With r²SCAN+rVV10, we obtain for CdIn₂SnP₄ [I4̄2m, #121] (temperature: 300) a lattice contribution to the c-axis thermal conductivity at 300 K from Boltzmann transport theory at the r2SCAN level of 26.18 W/m-K.

With r²SCAN+U, we obtain for Sm₂NiTiO₆ [P2₁/c, #14] a volume of 11.7 Å³ per atom.

Calculations on W₂SiS₆ [Aem2, #39] with r²SCAN+rVV10 yield a calculated smallest direct gap of 1.98 eV.

With DFT-r2SCAN, we obtain for Ca4LaO5 [I4/m] a volume of 14.5 Å³ per atom.

Calculations on NaFe₄B₂N₂F₁₀ [P2₁, #4] with r²SCAN+U yield a formation energy of -2.33 eV per atom.

Calculations on Ti₂Nb₃Al [P3̄m1, #164] with DFT-r2SCAN (remark: the magnetic order is undecided) yield a magnetic moment per atom of 0.00 μB per atom.

With DFT-r2SCAN, we obtain for La₂Ni₂In [P4/mbm, #127] a calculated bandgap of 0.00 eV. As measured, La2Ni2In (P4/mbm) has a band gap of 0 eV (tetragonal Mo2FeB2 type, metallic, no gap).

With DFT-HSE06, we obtain for tungsten(VI) oxide [Pc, #7] (temperature: 300) a phonon thermal conductivity along c at 300 K from Boltzmann transport calculations with the HSE06 hybrid functional of 3.36 W/m-K.

Calculations on CaY₃O₂N₂ [P4/mmm, #123] with DFT-r2SCAN yield a polarised reflectance contrast ΔR at 633 nm of 34 points, a ⟨ε_2^inter⟩ (λ = 800–2500 nm) of 2.1, an average C_abs/V of a small sphere in water (λ = 700–1350 nm) of 41.9 μm² per μm³ and an average C_abs/V of a small sphere in water (λ = 400–700 nm) of 7.8 μm² per μm³.

Calculations on TeSeO4 [P21] with DFT-HSE06 yield a calculated smallest direct gap of 4.43 eV.

With rev-vdW-DF2, we obtain for RbInTe₂ [I4/mcm, #140] a formation energy of -0.71 eV per atom.

Calculations on AlB2-type zirconium diboride [P6/mmm, #191] with Meep, on r²SCAN yield a wire-grid extinction ratio (ER) at λ = 248 nm of 30.6 dB and a transmission of the wire grid at 248 nm of 44 %.

With DFT-r2SCAN, we obtain for AgCu₂Sc₃S₆ [P31m, #157] a calculated density of 4.07 g/cm³, a decomposition energy (negative if stable) of 22 meV per atom and a crystal binding energy relative to isolated atoms of 4.82 eV per atom.

With r²SCAN+U, we obtain for V₂WO₈ [P2₁2₁2₁, #19] a volume of 14.4 Å³ per atom.

Calculations on LaSiN₂F [C222₁, #20] with r²SCANh yield a magnetic moment per atom of 0.00 μB per atom.

Calculations on copper aluminum sulfide [Pna2₁, #33] with DFT-HSE06 yield a calculated bandgap of 3.30 eV. Experiment gives CuAlS2 (chalcopyrite, I-42d) a band gap of 3.6 eV.